Simulation summary

When Cu3Au-type MnNi3 is calculated with RPBE, the N(E) within ~0.2 eV of EF is 0.931 states/eV per atom, the spin polarisation of the electronic states near the Fermi level is -4.09 % and the maximum spin magnetic moment on a single atom is 3.212 Bohr magnetons. In experiments on MnNi3 (Pm-3m), the ordered moment is 3.18 μB (for Mn, ordered alloy, average Mn moment).

When a (11-20) slab of rhombohedral LiYS2 (R-3m) (5.8-Å-thick slab) is calculated with HSE06@PBE, the calculated band gap is 2.44 eV.

We ran PBE+D4 on a neutral native Na interstitial (Na_i) in orthorhombic sodium cuprate(III) (Cmcm) (supercell size: 32 atoms, reference: pure elements) (remark: doubtful: it includes the strain energy of another functional's geometry) and found that its energy of formation is -1.07 eV.

We ran r2SCAN meta-GGA on a B-on-O substitution (B_O) in cubic niobium monoxide (Pm-3m) (site fraction 1/12) and found that its N(E) within ~0.4 eV of EF is 0.288 states/eV per atom.

When Li substituting for Cd (site 5 of 5) in Cd5Zn2SSe6 (R3m) (6.67% Li) is calculated with PBE+D3, the calculated largest spacing between adjacent energy levels near the Fermi level is 0.938 eV and the calculated HOMO-LUMO gap is 0.000 eV.

We ran vdW-DF-C09 on a (110) slab of zinc-blende aluminum arsenide (F-43m) (10.1-Å-thick slab) (remark: doubtful: it includes the strain energy of another functional's geometry) and found that its surface energy γ is 0.99 J m-2.

When a (11-20) slab of rhombohedral Cd3HgZnTe5 (R3m) (4.6-Å-thick slab) is calculated with PET-OMAD-S (machine-learned potential), the surface energy γ is 0.21 J m-2.

We ran r2SCAN+rVV10 on a (001) slab of scheelite-type sodium perrhenate (11.5-Å-thick slab) and found that its calculated direct band gap is 3.808 eV.

When tetragonal CdCuF4 (I4/mcm) is calculated with PBEsol+U, the volume is 12.1 Å3/atom. Experimentally, it has a volume of 12.21 Å³/atom (293 K, diffraction).

We ran GGA-PBEsol on MnFeCo2B2 (Fmm2) and found that its mass density is 8.148 g cm⁻³, its nearest-neighbor distance averaged over all atoms is 2.101 Å, its average distance from Fe to its 15 nearest neighbors is 2.443 Å and its average distance from Mn to its 15 nearest neighbors is 2.445 Å.

When the (10-10) surface of alpha-Ta2C (P-3m1) (5.4 Å film) is calculated with GGA-PBEsol, the surface energy γ is 3.83 J m-2.

We ran r2SCAN meta-GGA on a (001) slab of tetragonal GeSiO4 (P-421m) (11.2-Å-thick slab) (remark: doubtful: it includes the strain energy of another functional's geometry) and found that its surface energy γ is 2.84 J m-2.

We ran PET-OMat-S (machine-learned potential) on a neutral Ga vacancy in A15 Mo3Ga (Pm-3n) (32-atom cell, Ga-rich) and found that its energy of formation is 3.22 eV.

When rhombohedral Cs4SnTe3S (R3m) is calculated with PET-OMAD-S (machine-learned potential), the bulk elastic modulus is 11 GPa.

We ran DFT-LDA on tetragonal Ba2SrCaSn4O12 (I4/mmm) and found that its mass density is 6.692 g cm⁻³, its nearest-neighbor distance averaged over all atoms is 2.181 Å, its length of lattice vector a is 5.726 Å, its c lattice constant is 16.18 Å, its average distance from Sr to its 12 nearest neighbors is 2.837 Å and its average distance from Ca to its 12 nearest neighbors is 2.822 Å.

When the (001) surface of HfTi2N3 (Immm) (9.3 Å film) is calculated with GGA-PBE, the N(E) within ~0.2 eV of EF is 0.358 states/eV per atom.

We ran GGA-PBE on hexagonal LiAg3 (P63/mmc) (with +3% equibiaxial strain applied parallel to (0001)) (remark: doubtful) and found that its N(E) within ~0.4 eV of EF is 0.254 states/eV per atom.

When tetragonal InSn (P4/mmm) is calculated with MACE-MPA-0 (machine-learned potential) (remark: doubtful: the cell and its end members may not have kept one structure), the ΔH_mix from the I4/mmm end members In and Sn is -4.046 meV atom⁻¹.

We ran GGA-PBE on monoclinic Sb2AsNF (C2/m) and found that its average distance from N to its 3 nearest neighbors is 2.152 Å.

We ran GGA-PBE on the (11-20) surface of ZrNbN2 (P-6m2) (7.7 Å film) and found that its nearest-neighbor distance averaged over all atoms is 2.129 Å, its slab thickness between the outermost nuclei is 6.166 Å and its minimum atomic pair distance r_min is 2.021 Å.

When LaYSc2O6 (I-42m) is calculated with GGA-PBEsol, the E_f is -3.54 eV/atom.

When anatase-type zirconia is calculated with r2SCAN meta-GGA, the calculated band gap is 4.51 eV. Experiment gives ZrO2 (phase not stated) a band gap of 5.8 eV.

We ran GGA-PBEsol on hexagonal VTaC2 (P-6) and found that its length of lattice vector a is 5.146 Å, its c lattice constant is 5.799 Å, its mass density is 9.586 g cm⁻³, its nearest-neighbor distance averaged over all atoms is 2.041 Å and its average distance from Ta to its 6 nearest neighbors is 2.186 Å.

When a (100) slab of orthorhombic InGaAlAs3 (Imm2) (4.2-Å-thick slab) is calculated with HSE06 hybrid DFT, the calculated band gap is 2.16 eV.